Calculated properties

compound & symmetry & case & method & result & expt. \\
\hline
FeSnO2F2 & Pmn21 & start: HSE06 & DFT (HSE06) & HSE06 starting-point band gap for G0W0 1.32 eV & - \\
Ti5SnS4 & P-6m2 & - & DFT (PBE) & bulk modulus K 127 GPa & - \\
Sb4Te3Se3 & R3m & - & HSE06 hybrid DFT & computed Eg 0.34 eV & Sb2Se1.5Te1.5 (alloy): optical gap 0.09 eV (optical properties) \\
alpha-copper(I) tetrabromoaluminate & - & - & DFT (PBE) & net magnetization 0.00 μ_B/atom & - \\
orthorhombic Mn7Cs2As4Te2 & No. 25 & - & r2SCAN+rVV10 & ρ 5.18 g/cc; cohesion energy 3.51 eV/atom & - \\
tetragonal cupric oxide & No. 84 & - & DFT (PBE) & formation enthalpy -0.51 eV/atom & CuO (C2/c): formation enthalpy -156 kJ/mol (298 K, NIST-JANAF thermochemical tables) \\
RbCaSb & P63/mmc & - & r2SCAN+rVV10 & formation enthalpy -0.87 eV/atom & - \\
monoclinic Fe11NaO16 & No. 8 & - & r2SCAN+U & net magnetization 0.54 μ_B/atom & - \\